Computed values

Cu7Al (space group R-3m) (-0.8% biaxial strain in the (11-20) plane) was studied in PBEsol, where its density of electronic states g(E) within roughly 0.2 eV on either side of the Fermi level equals 0.300 states/eV per atom, its E_strain equals 1.295 meV per atom and its average in-plane stress (tensile positive) equals -1.982 GPa.

α-tantalum hemicarbide ((0001)-plane biaxial strain: -1%) was studied in LAK, where its density of electronic states g(E) within roughly 0.2 eV on either side of the Fermi level equals 0.206 states/eV per atom and its average v_F equals 5.421 10⁵ m/s.

Ag1 Cu2 Ni3 Sn2 (space group #25) ((001)-plane biaxial strain: +2.4%) was studied in PBE, where its density of electronic states g(E) within roughly 0.2 eV on either side of the Fermi level equals 0.588 states/eV per atom, its E_strain equals 7.629 meV per atom and its average in-plane stress (tensile positive) equals 3.393 GPa.

Within LDA, ordered CdS0.25Se0.75 (space group #123) (remark: doubtful) is found to have a density of electronic states g(E) within roughly 0.2 eV on either side of the Fermi level of 0.199 states/eV per atom.

D022 MoAl3 (+1.6% uniaxial strain parallel to [110]) was studied in LDA, where its density of electronic states g(E) within roughly 0.2 eV on either side of the Fermi level equals 0.802 states/eV per atom and its average v_F equals 2.858 10⁵ m/s.

Within PBE, Al2 Ga1 N4 Sb1 (space group #156) is found to have a density of electronic states g(E) within roughly 0.2 eV on either side of the Fermi level of 0.437 states/eV per atom.

Within LDA, Co1 Ir1 Si4 (space group #166) is found to have a density of electronic states g(E) within roughly 0.2 eV on either side of the Fermi level of 0.346 states/eV per atom.

Within PBEsol, NiFe (space group C2/m) is found to have a density of electronic states g(E) within roughly 0.2 eV on either side of the Fermi level of 0.868 states/eV per atom, an average v_F of 3.038 10⁵ m/s, a spin polarization near E_F of -61.71 % and a highest spin moment of any atom of 2.658 μ_B. Experiment gives NiFe (alloy, Fm-3m) an ordered moment of 2.6 μB (for Fe, neutron diffuse scattering).